- Sr<sub>2</sub>NiCu<sub>3</sub>Si<sub>2</sub> (space group #156): r2SCAN a-axis lattice constant 4.094 Å, lattice parameter c 10.58 Å, D<sub>calc</sub> 5.196 g/cm3, avg. NN distance r<sub>NN</sub> 2.534 Å, separation of the closest pair of atoms 2.375 Å
- Zr<sub>3</sub>Mo<sub>3</sub>N<sub>4</sub> (space group #155): r2SCAN a-axis lattice constant 5.298 Å, lattice parameter c 15.69 Å
- CaTeO4 (space group Pbcn), S substituting for O (next to 2 Te), 1 in 32: HSE06 a-axis lattice constant 5.278 Å, length of lattice vector b 12.79 Å, lattice parameter c 5.027 Å, average nearest-neighbor distance at the 2-coordinate dopant site 2.378 Å, relative change in volume per atom 1.970 %
- Ba<sub>2</sub>CuGa<sub>3</sub>Ge<sub>4</sub> (space group #21), indium on the gallium site (In<sub>Ga</sub>) (4-fold site), 1 in 9: r2SCAN (remark: doubtful: the k-mesh, or the interpolation on it, may be too coarse) a-axis lattice constant 6.568 Å, length of lattice vector b 6.633 Å
- CoPO4 (space group Pnma), Ni substituting for Co, 25% Ni: HSE06 (remark: not the ground state) a-axis lattice constant 9.566 Å, length of lattice vector b 5.798 Å, lattice parameter c 4.773 Å, average nearest-neighbor distance at the 6-coordinate dopant site 2.002 Å, relative change in volume per atom -2.832 %
- ZrSiC2 (space group P3m1): PBEsol a-axis lattice constant 3.305 Å, lattice parameter c 22.27 Å
- LaNiO<sub>2</sub> (space group #123), rhodium on the nickel site (Rh<sub>Ni</sub>), 1 in 8: r2SCAN a-axis lattice constant 3.965 Å, lattice parameter c 3.370 Å, average nearest-neighbor distance at the 4-coordinate dopant site 2.028 Å, relative change in volume per atom 0.826 %
- ZnO (space group #156), aluminum on the zinc site (Al<sub>Zn</sub>) (site 4 of 5), 1 in 15: r2SCAN a-axis lattice constant 3.223 Å, lattice parameter c 13.11 Å, average nearest-neighbor distance at the 4-coordinate dopant site 1.795 Å, relative change in volume per atom -0.080 %
- Ni<sub>2</sub>In<sub>3</sub> (space group #164), scandium on the nickel site (Sc<sub>Ni</sub>), 5.56% Sc: r2SCAN a-axis lattice constant 4.428 Å, lattice parameter c 5.312 Å, average nearest-neighbor distance at the 11-coordinate dopant site 2.865 Å, relative change in volume per atom 2.564 %
- VCo<sub>3</sub> (space group #221), zinc on the vanadium site (Zn<sub>V</sub>), 1 in 8: r2SCAN a-axis lattice constant 3.479 Å, average nearest-neighbor distance at the 12-coordinate dopant site 2.483 Å, relative change in volume per atom 0.229 %
- In2AsSb (space group I-42d): r2SCAN a-axis lattice constant 6.338 Å, lattice parameter c 12.63 Å, D<sub>calc</sub> 5.582 g/cm3, avg. NN distance r<sub>NN</sub> 2.702 Å, separation of the closest pair of atoms 2.661 Å
- Ta<sub>2</sub>CoAl<sub>3</sub> (space group #166): r2SCAN a-axis lattice constant 5.061 Å, lattice parameter c 11.79 Å
- rock salt YN: PBEsol a-axis lattice constant 4.857 Å; vs lab value: a = 4.877 Å (NaCl type, 296 K)
- perovskite YTiO3 (space group Pnma): PBEsol a-axis lattice constant 5.651 Å, length of lattice vector b 7.573 Å, lattice parameter c 5.264 Å; vs lab value: a = 5.689, b = 7.609, c = 5.335 Å (293 K, diffraction, on the paper's own axes)
- MgLaIr<sub>2</sub>Ge<sub>2</sub> (space group #164): r2SCAN a-axis lattice constant 4.316 Å, lattice parameter c 7.010 Å
- In<sub>3</sub>Ga<sub>3</sub>As<sub>4</sub>Sb<sub>2</sub> (space group #6): r2SCAN a-axis lattice constant 7.403 Å, length of lattice vector b 4.267 Å, lattice parameter c 10.51 Å